Simulation summary

crystal	space group	measured	method	result
Hf2FePtSb2	I-42d, #122	-	r2SCAN meta-GGA	electron band mass 2.10 m_0
Ba2Ir3As4	Fmmm, #69	-	r2SCAN meta-GGA	⟨ε2^inter⟩ (800–2500 nm) 3.7
Ag3TeS3I	R3m, #160	-	r2SCAN+rVV10	shortest Te–S distance 2.39 Å; shortest Ag–S distance 2.56 Å; shortest Ag–I distance 2.89 Å
VMn2Pd6	Fmmm, #69	-	r2SCAN meta-GGA	abs(CQ) for Mn 13.4 MHz; highest nuclear quadrupole resonance frequency of manganese 3.99 MHz
Li3LaCe2S6	C2/m, #12	-	HSE06 hybrid DFT	theoretical bandgap energy 2.67 eV
AgInSn2	R3m, #160	-	r2SCAN meta-GGA	theoretical bandgap energy 0.00 eV
Ba2Au4GaSi3	P-4m2, #115	-	r2SCAN meta-GGA	interband contribution to ε2 at 0.5 eV 47; interband contribution to ε2 at 0.75 eV 32; interband contribution to ε2 at 1 eV 22; interband contribution to ε2 at 1.25 eV 19; interband contribution to ε2 at 1.5 eV 16; interband contribution to ε2 at 2 eV 13
TiMnFeGe	F-43m, #216	-	r2SCAN meta-GGA	Ge 4s orbital occupancy per atom 1.4; germanium 4s band centre (filled states only, Fermi level at zero) -10.06 eV; Ge 4p orbital occupancy per atom 3.5; germanium 4p band centre (filled states only, Fermi level at zero) -4.22 eV
monoclinic NiWO4	-	optical gap = 3.0 eV (from a Tauc plot that assumes an indirect gap, at room temperature, by optical absorption, on a platelet of compacted powder)	HSE06 hybrid DFT	theoretical bandgap energy 3.98 eV
ScSnF5	Immm, #71	-	r2SCAN meta-GGA	hole effective mass along a 0.84 m_0; hole effective mass along the c axis 0.84 m_0; mh* along b 10 m_0
(NH4)3KCu2Cl8·4H2O	P-4, #81	-	r2SCAN+rVV10	ΔEf -0.92 eV per atom
Li3Mg5GeSb3	R3m, #160	-	r2SCAN meta-GGA	ΔEf -0.60 eV per atom
NaLaSiS4	P21	-	r2SCAN meta-GGA	electron band mass 2.20 m_0
Cs2Gd6N2Te7	C2/m, #12	-	r2SCAN+rVV10	electron band mass 0.54 m_0
Ca2Ni3RhSb4	P-4m2, #115	-	r2SCAN meta-GGA	width of the photon-energy range with hyperbolic dispersion 0.00 eV; ⟨ε2^inter⟩ (800–2500 nm) 32
RuSbP	P21/c	-	r2SCAN meta-GGA	⟨ε2^inter⟩ (800–2500 nm) 29
CsCr3S5	C2/m, #12	-	r2SCAN meta-GGA	hole band mass in a direction inclined at 3° to [001] 1.7 m_0; mh* along b 4.2 m_0; hole effective mass at 3° from the normal to the bc plane 6.6 m_0
NiAlCr4S8	F-43m, #216	-	r2SCAN meta-GGA	abs(CQ) for Al 1.43 MHz; highest nuclear quadrupole resonance frequency of aluminum 0.428 MHz; zz component of the Cr electric-field-gradient tensor in its principal axis system -0.58 ×10²¹ V/m²; Cr quadrupolar asymmetry parameter ηQ 0.24; abs(CQ) for Cr 2.10 MHz; highest nuclear quadrupole resonance frequency of chromium 1.06 MHz
SrLaCuSbO6	Pc, #7	-	r2SCAN shifted to the HSE06 gap	direct optical absorption onset E_onset at 1 μm⁻¹ 3.83 eV; theoretical onset–gap separation (E_onset − E_gap) 0.13 eV; direct optical absorption onset E_onset at 10 μm⁻¹ 4.24 eV; α at 589 nm (direct transitions only) 0.00 per μm; photovoltaic efficiency limit of a 0.5 μm film from direct optical transitions 0.2 %
CaPd4Zn2Ga	R-3m, #166	-	r2SCAN meta-GGA	shortest Pd–Ga distance 2.44 Å; shortest Pd–Zn distance 2.55 Å; shortest Ca–Pd distance 3.00 Å
Sr3Mg7Ag4	C2/m, #12	-	r2SCAN meta-GGA	electronic density of states at the Fermi level N(EF) 0.52 per eV per atom
Tl2Po5	C2/m, #12	-	r2SCAN+rVV10	ΔEf -0.09 eV per atom
Y2Ru2Zn	C2/c, #15	-	r2SCAN meta-GGA	electronic density of states at the Fermi level N(EF) 0.62 per eV per atom
Mg2AuGe	Pmmn	-	r2SCAN meta-GGA	ΔEf -0.32 eV per atom
AgZrTeO6	C2/c	-	r2SCAN meta-GGA	zz component of the Te electric-field-gradient tensor in its principal axis system 5.62 ×10²¹ V/m²; Te quadrupolar asymmetry parameter ηQ 0.07
Y6Sb3AsS2	C2/m, #12	-	r2SCAN+rVV10	zz component of the As electric-field-gradient tensor in its principal axis system -2.43 ×10²¹ V/m²; As quadrupolar asymmetry parameter ηQ 0.09; abs(CQ) for As 18.3 MHz; highest nuclear quadrupole resonance frequency of arsenic 9.16 MHz; zz component of the S electric-field-gradient tensor in its principal axis system -1.41 ×10²¹ V/m²; S quadrupolar asymmetry parameter ηQ 0.02
CoRuP	Pnma	-	r2SCAN meta-GGA	net magnetization 0.55 T; spin polarization at the Fermi level -54 %
MoPt	Pmma	-	r2SCAN meta-GGA	interband contribution to ε2 at 3 eV 28; interband contribution to ε2 at 5 eV 12
Rb3Ca2H4F3	Immm, #71	-	r2SCAN shifted to the HSE06 gap	na(589 nm) 1.60; nb(589 nm) 1.59; refractive index nc at 589 nm 1.59
Tl3PuBr2Cl6	C2/m, #12	-	HSE06 hybrid DFT	theoretical smallest direct gap 0.19 eV
Y2AgP2O	C2/m, #12	-	HSE06 hybrid DFT	theoretical smallest direct gap 0.43 eV; theoretical SOC-corrected band gap 0.34 eV; theoretical Eg^dir (with SOC) 0.43 eV
Mn5As	Cmmm, #65	-	r2SCAN meta-GGA	interband contribution to ε2 at 0.5 eV 55; interband contribution to ε2 at 0.75 eV 34; interband contribution to ε2 at 1 eV 26; interband contribution to ε2 at 1.25 eV 25; interband contribution to ε2 at 1.5 eV 22; interband contribution to ε2 at 2 eV 18